Simulation summary

[PET-OMAD-S (machine-learned potential)] NaAgLiRhH6 (space group F-43m): Debye temperature from elastic constants = 417.0 K
[PET-OMat-S (machine-learned potential)] monteponite (cadmium oxide), -2.4% uniaxial strain along [001]: volume = 13.6 Å^3/atom [measured: unstrained CdO (Fm-3m): volume = 12.94 Å³/atom (diffraction)]
[rev-vdW-DF2] As4Se3 (tetraarsenic triselenide) (space group R-3m), -0.75% uniaxial strain along [1-100]: calculated energy band gap = 0.00 eV
[DFT-PBEsol] Cs2O8IBr (space group I-4m2), +1% biaxial strain in the (001) plane: volume = 21.4 Å^3/atom
[rMS-RPBEl] Ti2Mo2Rh (space group I4/mmm): calculated energy band gap = 0.00 eV
[DFT-PBEsol] SrCaGe2Se4 (space group P2/m), +2.4% biaxial strain in the (001) plane, other dimensions held: strain energy = 10.32 meV/atom, average in-plane stress (tensile positive) = 2.647 GPa
[DFT-r2SCAN] SnSe2 (space group P63/mmc): near-Fermi-level density of states (DOS, window half-width ≈ 0.2 eV) = 0.368 states/eV per atom
[r2SCAN-L] Hf2Nb5VS12 (space group P1) (remark: doubtful: it includes the strain energy of another functional's geometry): mixing energy relative to HfNb3S6 and HfV3S6 in the R-3 structure = 3.792 meV/atom